Simulation summary

DFT-r2SCAN gives monoclinic Fe3Ni8 (C2/m, monoclinic) a K0 of 208 GPa.
DFT-r2SCAN gives cubic boron phosphide (BP) (Pa-3, cubic) a calculated minimum direct band gap of 0.48 eV. When BP (F-43m) is measured, the smallest direct gap is 4.25 eV (film, photo- and electroreflectance).
DFT-r2SCAN gives the (011) surface of Ti4ZnN2 (Cmcm) a surface energy of 2.23 J/m2.
DFT-r2SCAN gives orthorhombic FeCoPd2Pt2 (Amm2, orthorhombic) a formation energy from the elements of -0.21 eV per atom.
r²SCAN+rVV10 predicts that Ni3InP5 (P2/m) (no spin) has a mean atomic volume of 14.6 Å³ per atom.
DFT-r2SCAN predicts that orthorhombic Th2BC (Cmcm, orthorhombic) has a mean atomic volume of 19.1 Å³ per atom.
DFT-r2SCAN predicts that orthorhombic Sc4B3Bi (Cmme, orthorhombic) has a net magnetic moment μ of 0.03 Bohr magnetons per atom.
DFT-r2SCAN gives orthorhombic Mg2NbN3 (Imm2, orthorhombic) a clamped-ion permittivity ε∞ computed with the r2SCAN functional of 7.84.
DFT-r2SCAN predicts that Fe3Ni24Ge5 (Pm-3m) has a mass density of 9.16 g/cm^3, an energy above the lowest-energy combination of other phases of 27 meV per atom, a crystal binding energy relative to isolated atoms of 4.71 eV per atom and a total DOS at the Fermi energy of 0.65 per eV per atom.
DFT-r2SCAN gives the (110) facet of orthorhombic Ca3Hf2O7 (Cmc2_1, orthorhombic) a surface energy of 1.25 J/m2.
DFT-r2SCAN predicts that orthorhombic ScRuMoO6 (Cmm2, orthorhombic) (non-spin-polarized) has a mean atomic volume of 11.2 Å³ per atom.
DFT-r2SCAN predicts that hexagonal Pa2OsAl3 (P6_3/mmc, hexagonal) has a largest local moment of 0.30 Bohr magnetons, a Js of 0.08 T, a magnitude of the spin polarisation P at the Fermi energy of 23 % and an E(lowest non-FM order) − E(FM) of 4.6 meV per magnetic atom.
r²SCAN+rVV10 predicts that monoclinic ScAl4Bi4 (P2/m, monoclinic) has a formation energy from the elements of -0.14 eV per atom.
DFT-r2SCAN predicts that triclinic ScTa6Ge (P-1, triclinic) has a mass density of 13.50 g/cm^3, an energy above the lowest-energy combination of other phases of 61 meV per atom, a crystal binding energy relative to isolated atoms of 7.15 eV per atom and a total DOS at the Fermi energy of 1.04 per eV per atom.
DFT-r2SCAN predicts that the (0001) facet of hexagonal BaBe3O4 (P-62c, hexagonal) has a surface energy of 0.76 J/m2.
DFT-r2SCAN predicts that HfFe9Ge4Si2Bi (R3m) has a largest local moment of 2.69 Bohr magnetons, a Js of 0.39 T, a magnitude of the spin polarisation P at the Fermi energy of 21 % and an E(lowest non-FM order) − E(FM) of -33 meV per magnetic atom.
r²SCAN+rVV10 predicts that trigonal RuInAs2 (P3m1, trigonal) has a net magnetic moment μ of 0.00 Bohr magnetons per atom.
DFT-HSE06 predicts that monoclinic K2NiN2H2 (C2/m, monoclinic) has a calculated electronic band gap of 2.89 eV.
DFT-r2SCAN predicts that Ga (P6/mmm) has a net magnetic moment μ of 0.00 Bohr magnetons per atom.
DFT-r2SCAN gives tetragonal manganese monosilicide (MnSi) (P4/mmm, tetragonal) a mass density of 5.84 g/cm^3, an energy above the lowest-energy combination of other phases of 128 meV per atom, a crystal binding energy relative to isolated atoms of 4.15 eV per atom and a total DOS at the Fermi energy of 0.28 per eV per atom. In the lab, MnSi (P213) shows a density of 5.9 g/cm³ (288 K).
DFT-r2SCAN gives monoclinic IrZn4C3 (Pc, monoclinic) a mean atomic volume of 12.5 Å³ per atom.
DFT-r2SCAN predicts that orthorhombic W11Pt (Pmma, orthorhombic) (non-spin-polarized) has a formation energy from the elements of 0.06 eV per atom.
DFT-r2SCAN gives monoclinic Mg6As (P2_1/m, monoclinic) a mass density of 2.31 g/cm^3, an energy above the lowest-energy combination of other phases of 52 meV per atom, a crystal binding energy relative to isolated atoms of 2.11 eV per atom and a total DOS at the Fermi energy of 0.28 per eV per atom.
HSE06+D3 predicts that FeCN3H6S2 (C2/c) has a calculated minimum direct band gap of 3.02 eV, a mass density of 1.89 g/cm^3 and an energy above the lowest-energy combination of other phases of 6 meV per atom.
DFT-r2SCAN predicts that tetragonal MnGa (I4_1/amd, tetragonal) has an energy above the lowest-energy combination of other phases of 27 meV per atom and a total DOS at the Fermi energy of 0.30 per eV per atom.
DFT-r2SCAN predicts that tetragonal AgScMoO5 (P-4, tetragonal) has a mean atomic volume of 19.9 Å³ per atom.
DFT-r2SCAN predicts that Mg2Sc2Ti5V6N15 (C2/m) has a formation energy from the elements of -1.61 eV per atom.
DFT-r2SCAN gives monoclinic K3Mg3Mn2Zn7SbP8 (Cm, monoclinic) a spin-spiral rotation angle per unit length of 360 ° per nm, a spin-spiral wavelength λ of 10 Å and an angle away from parallel or antiparallel alignment for the spiral's nearest rotating spins of 73 °.
r²SCAN+U predicts that trigonal Na2Mn3SiO6 (P31m, trigonal) has a K0 of 92 GPa.
r²SCAN+rVV10 gives Mg2CrBi (Cmcm) a largest local moment of 3.19 Bohr magnetons, a Js of 0.00 T and a magnitude of the spin polarisation P at the Fermi energy of 0.00 %.
DFT-r2SCAN predicts that V2Cr3Si (P3m1) has a mean atomic volume of 12.7 Å³ per atom.
DFT-PBEsol gives the (10-11) facet of trigonal Nb4V3Mn11 (P-3m1, trigonal) a surface energy of 3.27 J/m2.